C5H5N3O in P-1, at a pressure of 8 GPa; vdW-DF3-opt1; volume: 7 Å³ per atom; vs measured: C5H5N3O (P-1) at ambient pressure: volume 9.55 Å³/atom (10 K, diffraction)
iron monosulfide in P-6m2; DFT-r2SCAN (remark: not the ground state; doubtful); shear modulus (VRH average): 42.01 GPa; Young's modulus E in the Hill approximation: 109.9 GPa; C11: 156.6 GPa; C12: 52.55 GPa; C13: 57.56 GPa; C33: 222.4 GPa